First-principles data

Compound & Symmetry & Theory & Mean atomic volume [A^3/atom] & observed \\
\hline
AgBe2AlO4 & R-3m & HSE06 hybrid DFT & 8.8 & - \\
RbTa$_8$C$_4$Se$_8$ & R3m, rhombohedral & r2SCAN meta-GGA & 21.5 & - \\
HfTe & I4$_1$md, tetragonal & r2SCAN+rVV10 & 23.2 & - \\
RbLaSe$_2$ & R$\bar{3}$m, rhombohedral & r2SCAN+rVV10 & 33.6 & volume 33.60 Å³/atom (153 K, diffraction) \\
Mg3Ni20Si6 & Fm-3m & r2SCAN meta-GGA & 11.8 & - \\
PdPtCdBi & Cmcm, orthorhombic & r2SCAN meta-GGA & 19.4 & - \\
NaInO$_2$ & R$\bar{3}$m, rhombohedral & r2SCAN+rVV10 & 12.2 & - \\
MgNi$_2$O$_4$ & Imma, orthorhombic & r2SCAN+U & 9.9 & - \\